According to HSE06, rubidium carbodiimide (Rb₂CN₂) (No. 71) has a theoretical smallest direct band-gap energy E_g,dir of 3.73 eV and a theoretical E_g (with SOC) of 3.71 eV.
At the HSE06 level, Bi2O2(TeO3) (Cm) shows a theoretical smallest direct band-gap energy E_g,dir of 3.71 eV. Experiment gives Bi2O2(TeO3) (Aem2) a band gap of 3.21 eV.
According to HSE06, P₂Ru₂Th (No. 62) has a theoretical smallest direct band-gap energy E_g,dir of 0.67 eV.
According to HSE06, BC₂F₁₃OSe (No. 1) has a theoretical smallest direct band-gap energy E_g,dir of 6.66 eV.
According to HSE06, LiNbO₅Ti (No. 36) has a theoretical smallest direct band-gap energy E_g,dir of 4.42 eV.
According to r²SCANh, AgLaO₆Ti₂ (No. 146) has a theoretical smallest direct band-gap energy E_g,dir of 2.97 eV, a theoretical E_g (with SOC) of 2.83 eV, a crystallographic density D_x of 6.26 g/cm3 and an energy above the convex hull of competing phases of 40 meV per atom.
At the HSE06 level, Be₃MnS₄ (No. 121) shows a theoretical smallest direct band-gap energy E_g,dir of 3.47 eV.
According to HSE06, yttrium metaborate (YB₃O₆) (No. 9) (ISPIN = 1) has a theoretical smallest direct band-gap energy E_g,dir of 7.11 eV and a crystallographic density D_x of 4.32 g/cm3.
At the HSE06 level, As₂MgO₄ (No. 135) shows a theoretical smallest direct band-gap energy E_g,dir of 4.17 eV, a crystallographic density D_x of 4.00 g/cm3 and an energy above the convex hull of competing phases of -14 meV per atom.
At the HSE06 level, La6IrO12 (R-3) shows a theoretical smallest direct band-gap energy E_g,dir of 2.29 eV.
At the HSE06 level, ordered Ga₀.₂Al₀.₈N (No. 160) shows a theoretical smallest direct band-gap energy E_g,dir of 4.66 eV and a theoretical E_g (with SOC) of 4.65 eV.
According to HSE06, Ac2ScAlO6 (C2/m) has a theoretical smallest direct band-gap energy E_g,dir of 5.56 eV.
At the HSE06 level, Be3PtTe4 (P42/mmc) shows a theoretical smallest direct band-gap energy E_g,dir of 2.60 eV.
At the r²SCAN+U level, AuCuO₂ (No. 14) shows a theoretical smallest direct band-gap energy E_g,dir of 0.70 eV.
At the HSE06 level, lanthanum yttrium oxide (LaYO₃) (No. 148) shows a theoretical smallest direct band-gap energy E_g,dir of 5.92 eV and a crystallographic density D_x of 5.74 g/cm3.
At the HSE06 level, Li₂N₄WZr (No. 7) shows a theoretical smallest direct band-gap energy E_g,dir of 3.26 eV and a theoretical E_g (with SOC) of 2.72 eV.
According to r²SCAN+rVV10, Br₄Cl₂LuSc (No. 12) has a theoretical smallest direct band-gap energy E_g,dir of 3.09 eV.
At the HSE06+D3 level, AlS₃Si (No. 2) shows a theoretical smallest direct band-gap energy E_g,dir of 3.49 eV, a crystallographic density D_x of 2.37 g/cm3 and an energy above the convex hull of competing phases of 123 meV per atom.
According to HSE06, trirutile zinc antimonate has a theoretical smallest direct band-gap energy E_g,dir of 2.85 eV, a crystallographic density D_x of 6.62 g/cm3 and an energy above the convex hull of competing phases of -117 meV per atom. Experimentally, it has a band gap of 3.38 eV (tri-rutile, single crystal, optical absorption) and a density of 6.64 g/cm³ (ordonezite).
According to r2SCAN, Ag₂In₄Se₇ (No. 5) has a theoretical smallest direct band-gap energy E_g,dir of 0.75 eV.
At the HSE06 level, AsBi₂In₂Na₂Sb₅ (No. 31) shows a theoretical smallest direct band-gap energy E_g,dir of 0.78 eV.
At the HSE06 level, Cu₂O₂SSc₂Se (No. 99) shows a theoretical smallest direct band-gap energy E_g,dir of 2.45 eV.
According to HSE06, pyrite-type MnSe2 (Pa-3) has a theoretical smallest direct band-gap energy E_g,dir of 1.87 eV.
According to HSE06, Ca₆FeN₅ (No. 62) has a theoretical smallest direct band-gap energy E_g,dir of 1.62 eV.